compound, symmetry, theory, remark, result, measured
Cd2MnO3, "P6_3mc, #186", PBEsol+DMFT, not the ground state, maximum long-time d-shell magnetic moment in the paramagnetic phase 4.826 μB; max. d-shell μ_inst 4.843 μB, -
Hg2Zn3S4Se, R3m, DFT-LDA, -, formation energy per atom -0.59 eV atom⁻¹, -
BaCuBiSe3, "P2_1/m, #11", r2SCAN meta-GGA, doubtful, hole eff. mass (directional harmonic avg.) 1.380 m_0, -
3R-TaS2, R3m, DFT-LDA, -, atomic volume 18.3 Å³ per atom, TaS2 (Fmm2): volume = 35.06 Å³/atom (diffraction)